DFT results

PET-OMAD-S (machine-learned potential) predicts that YSc2InN4 [Cccm] has a G_VRH of 118.1 GPa, a Hill Young's modulus EH of 290.9 GPa, an ω_max(Γ) of the simulation cell of 609.2 cm-1 and a ΔE vs. I-4m2 order of -8.574 meV per atom.
GGA-PBEsol predicts that zinc-blende HgSe [F-43m] has a G_VRH of 14.29 GPa, a Hill Young's modulus EH of 39.23 GPa, an elastic stiffness constant C11 of 61.30 GPa, an elastic stiffness constant C12 of 46.56 GPa, an elastic stiffness constant C44 of 22.21 GPa and an isotropic Poisson ratio (VRH) of 0.373. In experiments on it, the shear modulus is 14.8 GPa (isotropic average of measured elastic constants), the C11 is 69 GPa (0 K, 10 MHz ultrasonic pulse-echo), the C12 is 43.1 GPa (at 300 K, by pulse-echo sound-velocity measurements), the C44 is 22 GPa (cubic) and the Poisson's ratio is 0.361 (isotropic average of measured elastic constants).
PET-MAD-S 1.6 (machine-learned potential) predicts that GaAlInP3 [Cm, #8] has a G_VRH of 41.35 GPa, a Hill Young's modulus EH of 104.7 GPa, an isotropic Poisson ratio (VRH) of 0.266, a Vickers hardness HV from an empirical formula of 6.244 GPa, a polycrystalline longitudinal sound velocity of 5.833 km/s and a polycrystalline shear wave velocity of 3.293 km/s.
MACE-MPA-0 (machine-learned potential) gives Cu7InO4 [C2/m, #12] a G_VRH of 8.02 GPa, a Hill Young's modulus EH of 23.13 GPa, an isotropic Poisson ratio (VRH) of 0.441, a polycrystalline longitudinal sound velocity of 3.575 km/s, a polycrystalline shear wave velocity of 1.159 km/s and a Debye temperature derived from elastic moduli of 161.3 K.
PET-OMat-S (machine-learned potential) gives Au4Co2Fe [R-3m, #166] a G_VRH of 27.61 GPa, a Hill Young's modulus EH of 77.80 GPa, an elastic stiffness constant C11 of 182.1 GPa, an elastic stiffness constant C12 of 135.3 GPa, an elastic stiffness constant C13 of 108.7 GPa and an elastic stiffness constant C33 of 212.6 GPa.
PET-OMat-S (machine-learned potential) gives ordered Zr0.2Ti0.8N [R-3m, #166] a G_VRH of 148.2 GPa, a Hill Young's modulus EH of 374.4 GPa, an elastic stiffness constant C11 of 448.3 GPa, an elastic stiffness constant C12 of 157.0 GPa, an elastic stiffness constant C13 of 180.5 GPa and an elastic stiffness constant C33 of 433.8 GPa.
r²SCAN gives In5NP3As [Imm2, #44] a G_VRH of 34.57 GPa, a Hill Young's modulus EH of 89.84 GPa, an isotropic Poisson ratio (VRH) of 0.299, a Vickers hardness HV from an empirical formula of 5.220 GPa and a polycrystalline longitudinal sound velocity of 4.789 km/s.
PET-OMAD-S (machine-learned potential) gives NbSc3N4 [Pm-3m, #221] a G_VRH of 176.0 GPa, a Hill Young's modulus EH of 420.5 GPa, an elastic stiffness constant C11 of 499.8 GPa, an elastic stiffness constant C12 of 94.50 GPa and an elastic stiffness constant C44 of 160.1 GPa.
GGA-PBE predicts that ordered Mg0.5Cd0.5Te [R3m, #160] has a G_VRH of 12.84 GPa, a Hill Young's modulus EH of 34.28 GPa, an elastic stiffness constant C11 of 55.65 GPa, an elastic stiffness constant C12 of 26.53 GPa and an elastic stiffness constant C13 of 22.72 GPa.
Stillinger-Weber (force field) predicts that wurtzite mercuric telluride has a G_VRH of 14.44 GPa, a Hill Young's modulus EH of 38.89 GPa, an elastic stiffness constant C11 of 62.66 GPa, an elastic stiffness constant C12 of 33.64 GPa, an elastic stiffness constant C13 of 30.60 GPa and an elastic stiffness constant C33 of 65.70 GPa. As measured, HgTe (F-43m) has a shear modulus of 14.7 GPa and a Young's modulus of 39.4 GPa (290 K, Hill average from single-crystal stiffnesses).
PBE+D3(BJ) predicts that SnZrTe [P4/nmm, #129] has a G_VRH of 60.51 GPa, a Hill Young's modulus EH of 148.9 GPa, an elastic stiffness constant C11 of 151.7 GPa, an elastic stiffness constant C12 of 76.02 GPa, an elastic stiffness constant C13 of 46.38 GPa and an elastic stiffness constant C33 of 186.2 GPa.
DFT-LDA predicts that GeSiO4 [F-43m] has a G_VRH of 42.96 GPa, a Hill Young's modulus EH of 116.4 GPa, an elastic stiffness constant C11 of 163.5 GPa, an elastic stiffness constant C12 of 119.2 GPa and an elastic stiffness constant C44 of 66.75 GPa.
PET-MAD-S 1.6 (machine-learned potential) gives SiGe7 [P-43m] a G_VRH of 39.53 GPa, a Hill Young's modulus EH of 98.63 GPa, an elastic stiffness constant C11 of 103.8 GPa, an elastic stiffness constant C12 of 45.81 GPa, an elastic stiffness constant C44 of 48.64 GPa and an isotropic Poisson ratio (VRH) of 0.248.
PET-OMat-S (machine-learned potential) gives Ag [Fm-3m] a G_VRH of 21.85 GPa, a Hill Young's modulus EH of 60.51 GPa, an elastic stiffness constant C11 of 102.4 GPa, an elastic stiffness constant C12 of 79.86 GPa and an elastic stiffness constant C44 of 33.95 GPa. Measurements on it find a shear modulus of 30.3 GPa (fcc), a Young's modulus of 78 GPa, a C11 of 120 GPa (fcc, single crystal, 298 K), a C12 of 89.4 GPa (single crystal) and a C44 of 46 GPa (fcc, single crystal).
PET-MAD-S 1.6 (machine-learned potential) predicts that CsCl-type ruthenium aluminide (on the lattice of RuGa) has a G_VRH of 100.8 GPa, a Hill Young's modulus EH of 256.0 GPa, an elastic stiffness constant C11 of 293.9 GPa, an elastic stiffness constant C12 of 131.2 GPa, an elastic stiffness constant C44 of 116.3 GPa and an isotropic Poisson ratio (VRH) of 0.270. As measured, unstrained RuAl (Pm-3m) has a shear modulus of 106 GPa (polycrystal, experimental column of Table 8) and a Poisson's ratio of 0.28 (polycrystal, experimental column of Table 8). As measured, unstrained RuAl (B2, Pm-3m) has a Young's modulus of 267 GPa.
MACE-MPA-0 (machine-learned potential) predicts that CaZn3O4 [Amm2] has a G_VRH of 23.22 GPa, a Hill Young's modulus EH of 64.59 GPa, an isotropic Poisson ratio (VRH) of 0.391, a polycrystalline longitudinal sound velocity of 5.449 km/s, a polycrystalline shear wave velocity of 2.306 km/s and a Debye temperature derived from elastic moduli of 320.0 K.